Calculated properties

r2SCAN run on Rh4Si5 [P21/m, No. 11] finished: volume = 14 Å³/atom
r2SCAN+rVV10 run on CrGe3S8F48 [C2/m, No. 12] finished: shear modulus = 6 GPa, Young's modulus = 16 GPa
r2SCAN run on PdBa4 [P2/m, No. 10] finished: formation energy = -0.3 eV/atom
HSE06 run on TaMoN2 [Pmmn] finished: calculated band gap = 0.0 eV
PBEsol run on Nb2Ta3Ti [Cmmm, No. 65] finished: density = 12.36 g/cm³, energy above competing phases = 35 meV/atom, states at Fermi level = 1.64 per eV per atom
r2SCAN+rVV10 run on AlGaAsP [I212121, No. 24] finished: formation energy = -0.6 eV/atom
r2SCAN run on Ta4Ra5O15 [P-3m1, No. 164] finished: electronic permittivity by r2SCAN = 4.38
PBE0 run on Sc15NiMg8O32 [C2/m, No. 12] finished: formation energy = -3.3 eV/atom
r2SCAN run on GaZr3O [Cmcm, No. 63] finished: calculated band gap = 0.0 eV
r2SCAN run on Al5CuZr2 [P4/mmm, No. 123] finished: bulk modulus = 116 GPa
r2SCAN+rVV10 run on SbO(PO4) [C2/c] finished: volume = 12 Å³/atom; vs observed: volume = 12.35 Å³/atom (diffraction)
the study of doping limits (r2SCAN+rVV10, against HSE06's band edges) run on TlBiTe2 [R-3m] finished: n-type doping limit below the conduction-band bottom = -0.11 eV, p-type doping limit above the valence-band top = -0.23 eV
r2SCAN run on Cd4TeSe3 [Pmm2], (122) surface finished: surface energy = 0.3 J/m2
HSE06+D3 run on TaCuS3 [Pnma, No. 62] finished: calculated least direct gap = 1.16 eV, calculated band gap with spin-orbit coupling = 1.13 eV, density = 6.05 g/cm³, energy above competing phases = 18 meV/atom; vs observed: optical gap = 1.0 eV (roughly, at an unstated temperature, by diffuse reflectance, on a powder), band gap = 1.24 eV (photoluminescence)
r2SCAN run on MgKAs [P4/nmm, No. 129] finished: net magnetic moment = 0.0 μB/atom
the study of doping limits (r2SCAN, against HSE06's band edges) run on KP3O8 [P-3, No. 147] finished: n-type doping limit below the conduction-band bottom = 2.83 eV, p-type doping limit above the valence-band top = 0.85 eV